First-principles data

Formula; Symmetry; System; Theory; Remark; Result; measured
anatase iridium oxide; I4_1/amd; neutral hydrogen in an interstitial position, supercell of 30 atoms, under oxygen-rich conditions; MACE-MPA-0 (machine-learned potential); -; defect formation energy -0.22 eV; -
Ga (gallium); Cmce; -; MS2; -; density of states within about 0.4 eV of the Fermi level 0.249 states/eV per atom; -
Mg2SiGeO6; Cm; -; PBE+D3(BJ); doubtful: it includes the strain energy of another functional's geometry; energy of mixing from MgGeO3 and MgSiO3 in the C2/m structure 12.25 meV/atom; -
Cu2Sb-type manganese aluminum germanide (001); -; 11.7 Å thin film; PBEsol; -; surface energy 1.48 J/m2; -
cubic perovskite barium stannate; -; -; PBEsol; -; "calculated widest gap near the Fermi level 0.788 eV; calculated gap between filled and empty levels 0.788 eV"; band gap = 2.99 eV (cubic perovskite, single crystal, 300 K, optical absorption)
VCoCuAl; P4mm; -; PBE; -; "lattice constant a 2.751 Å; lattice constant c 6.542 Å; density 6.719 g/cm³; mean distance to the nearest neighbour 2.497 Å; shortest distance between two atoms 2.471 Å"; -
SnSSe; P3m1; -; HSE06@PBE; -; "calculated widest gap near the Fermi level 0.999 eV; calculated gap between filled and empty levels 0.999 eV"; SnSSe (alloy, P-3m1): band gap = 1.59 eV (nanostructure, diffuse reflectance)
MgYAg (10-10); P-62m; 19.6 Å thin film; optB88-vdW; -; density of states within about 0.2 eV of the Fermi level 0.979 states/eV per atom; -
CoNi2Si6; I4/mmm; -; PW91; -; density of states within about 0.2 eV of the Fermi level 0.168 states/eV per atom; -
InBr (indium(I) bromide); Cmcm; isolated sheet, 3-layer stack; rev-vdW-DF2; -; electron affinity 3.34 eV; -
InAl2Sb3; P3m1; -; PBE; -; "lattice constant a 4.499 Å; lattice constant c 11.02 Å"; -
YScAl2O6; R32; -; revPBE; doubtful: it includes the strain energy of another functional's geometry; energy of mixing from YAlO3 and ScAlO3 in the R-3c structure 13.21 meV/atom; -
In4P3Sb; P-43m; neutral Sb-on-P antisite, 32-atom cell, from the pure elements; PBEsol; -; defect formation energy 0.32 eV; -
Pb2ZrTiO6; P4mm; neutral Pb vacancy (site 2 of 2), 30-atom cell; PBEsol; -; "calculated widest gap near the Fermi level 1.640 eV; calculated gap between filled and empty levels 0.000 eV"; -
Pt2SSe3; P3m1; neutral Se vacancy (site 2 of 3), 24-atom cell, from the pure elements; LDA; doubtful: it includes the strain energy of another functional's geometry; defect formation energy 2.10 eV; -
KNi2Se2 (101); I4/mmm; 7.4 Å thin film; LDA; doubtful: it includes the strain energy of another functional's geometry; surface energy 0.63 J/m2; -
bcc tungsten (111); -; 4.6 Å thin film; PBE; -; "mean distance to the nearest neighbour 2.500 Å; distance between the film's outermost nuclei 3.160 Å; shortest distance between two atoms 2.441 Å"; -
HfO2 (hafnium oxide); P2_12_12; (010) surface, 7.7 Å thin film; MACE-MPA-0 (machine-learned potential); -; surface energy 2.50 J/m2; -
CoFe; -; (010) film, about 10 Å thick ({110} on the underlying cubic axes); PBEsol; -; net moment 2.24 μB/atom; -
MgAgAs-type ScAuSn (110); -; 4.5 Å thin film; PBE; doubtful: it includes the strain energy of another functional's geometry; surface energy 1.12 J/m2; -
Ga2TeSe; -; sheet, under +0.5% of biaxial strain in its plane; WC; doubtful; electron affinity 4.39 eV; -
PbCdSeTe (11-20); R3m; 8.5 Å thin film; LDA; -; "mean distance to the nearest neighbour 2.729 Å; distance between the film's outermost nuclei 7.278 Å; shortest distance between two atoms 2.657 Å"; -
Nb4CNS2; P-3m1; -; PBE; -; "elastic constant C33 315.1 GPa; elastic constant C44 95.85 GPa"; -
Y2TaNbO8; C2; -; r2SCAN; -; "lattice constant a 7.030 Å; lattice constant b 10.98 Å; lattice constant c 5.076 Å; density 6.523 g/cm³; mean distance to the nearest neighbour 1.959 Å; mean distance from Y to its 8 nearest neighbours 2.361 Å"; -
RhIrO4; Cmmm; -; PBE; -; density of states within about 0.4 eV of the Fermi level 0.484 states/eV per atom; -
hexagonal diamond tin (0001); -; H-terminated 7.6 Å slab; vdW-DF-C09; -; surface energy relative to the bulk and H2 molecules 0.411 J/m²; -
MgO; Fm-3m; neutral Li interstitial, 54-atom cell; LDA; -; "calculated widest gap near the Fermi level 4.815 eV; calculated gap between filled and empty levels 0.000 eV"; undoped MgO (rock salt, Fm-3m): band gap = 7.83 eV
CoCuSi4; R-3m; -; PBE; -; density of states within about 0.2 eV of the Fermi level 0.270 states/eV per atom; -
epsilon-Cu3Sn (100); Pmmn; 4.3 Å thin film; LDA; -; density of states within about 0.2 eV of the Fermi level 0.534 states/eV per atom; -
Li2IrReO6 (11-20); R-3; 5.1 Å thin film; PBE; -; electron affinity 4.58 eV; -
LaTiGe2; Cmcm; -; r2SCAN; -; calculated band gap 0.00 eV; -
Hf3Si2; P4/mbm; neutral silicon vacancy, supercell of 30 atoms, under hafnium-rich conditions; PET-OMAD-S (machine-learned potential); -; defect formation energy 1.02 eV; -